Computed values

Q: What does GGA-PBEsol give for full-Heusler NbFe2Al (Fm-3m) (remark: without LO-TO splitting)?
A: The highest zone-center phonon frequency is 347 cm-1.

Q: What does HSE06@PBE give for a sheet of GeS (-1% biaxial strain in its plane)?
A: The electron affinity is 3.1 eV.

Task: estimate the rev-vdW-DF2 result for Li₂ClI (P4mm, no. 99).
Answer: volume 24 Å³/atom

Q: What does GFN1-xTB (tight binding) give for hexagonal diamond Si (P63/mmc)?
A: The elastic constant C33 is 171.1 GPa, the elastic constant C44 is 34.67 GPa, the Poisson's ratio (Hill average) is 0.271, the Vickers hardness (empirical estimate) is 6.773 GPa, the longitudinal speed of sound in a polycrystal is 8.211 km/s and the transverse speed of sound in a polycrystal is 4.603 km/s.
Measurements on Si (Fd-3m) find a microindentation hardness of 1100 kgf/mm² (293 K, as cast) and a transverse speed of sound of 5.84 km/s (approximate). Measurements on Si (cubic, Fd-3m) find a longitudinal speed of sound of 9 km/s. Measurements on Si (diamond, Fd-3m) find a Poisson's ratio of 0.22 (single crystal).

Q: What does MACE-MPA-0 (machine-learned potential) give for Ni₂CuSn (F4̄3m, no. 216) (external pressure of 6 GPa)?
A: The volume is 13 Å³/atom.
As measured, Ni2CuSn (Fm-3m) at ambient pressure has a volume of 13.05 Å³/atom (diffraction).

Task: estimate the PET-OMat-S (machine-learned potential) result for Al₂TaCo₃ (Cm, no. 8) (remark: without LO-TO splitting).
Answer: highest zone-center phonon frequency 401 cm-1

Task: estimate the GGA-PBEsol result for MnPt (P4/mmm) (+3% biaxial strain in the (001) plane) (remark: doubtful: the run may have ended in a false, metastable or unconverged electronic or spin state).
Answer: strain normal to the (001) plane -3.285 %

Task: estimate the GGA-PBE result for tetragonal strontium titanate.
Answer: lattice constant a 5.564 Å, lattice constant c 7.900 Å, density 4.984 g/cm³, mean distance to the nearest neighbour 2.115 Å, shortest distance from Sr to its first shell of neighbours 2.677 Å and longest distance from Sr to its first shell of neighbours 2.902 Å
Experimentally, it has a = 5.51, c = 7.798 Å (tetragonal, below 105 K). Experimentally, SrTiO3 (Pm-3m) has a density of 5.13 g/cm³ (specific gravity).